First-principles data

1. TaSi$_{7}$C$_{8}$ (No. 8), neutral tantalum-on-silicon antisite defect (site 7 of 7), 32-site supercell, all Δμ = 0 relative to the elemental phases: vdW-DF-cx (remark: doubtful: it includes the strain energy of another functional's geometry) formation energy E$_{f}$ 2.94 eV
2. Cr$_{2}$GaSe$_{4}$ (No. 227): DFT-LDA electronic density of states near the Fermi level (within about 0.4 eV) 0.376 states/eV per atom, spin polarization around the Fermi energy 36.63 %, maximum local spin moment 3.143 Bohr magnetons
3. CaMg$_{2}$Co$_{9}$ (No. 12), substitutional silver on the magnesium site, substitution level 1/6: DFT (PBEsol) electronic density of states near the Fermi level (within about 0.4 eV) 1.188 states/eV per atom, spin polarization around the Fermi energy -66.67 %, M$_{tot}$ per cell 40.69 Bohr magnetons, maximum local spin moment 1.706 Bohr magnetons
4. Al$_{4}$Zr$_{2}$C$_{5}$ (No. 166), substitutional silver on the zirconium site, substitution level 1/6: MS-PBEl electronic density of states near the Fermi level (within about 0.4 eV) 0.245 states/eV per atom
5. AlB$_{2}$N$_{2}$P (No. 119), (100) facet, film thickness 5.9 Å: HISS (remark: doubtful: it includes the strain energy of another functional's geometry) surface energy γ 1.07 J/m^2
6. A15 iron (No. 223): r2SCAN meta-GGA mean atomic volume 12.0 Å^3/atom [expt.: Fe (Im-3m): volume = 11.84 Å³/atom (diffraction)]
7. Zr$_{2}$VCN$_{2}$ (No. 44), (010) facet, film thickness 9.0 Å: AM05 workfunction 2.68 eV
8. WS$_{2}$O (No. 67): DFT-LDA (remark: doubtful: it includes the strain energy of another functional's geometry) heat of formation -0.93 eV per atom
9. Hf$_{3}$NbCN$_{2}$ (No. 44), neutral niobium vacancy, 35-atom simulation cell: r2SCAN+SOC electronic density of states near the Fermi level (within about 0.4 eV) 0.441 states/eV per atom
10. wurtzite AlN (P63mc), Li substituting for Al, 1 in 36: N12 M$_{tot}$ per cell 2 Bohr magnetons, maximum local spin moment 0.396 Bohr magnetons
11. HfTi$_{2}$VO$_{8}$ (No. 71): DFT (PBEsol) net magnetic moment μ 0.08 Bohr magnetons per atom
12. InSn3Te4 (P4/mmm), Pb substituting for Sn (site 1 of 2), 1 in 12: DFT (PBEsol) electronic density of states near the Fermi level (within about 0.4 eV) 0.271 states/eV per atom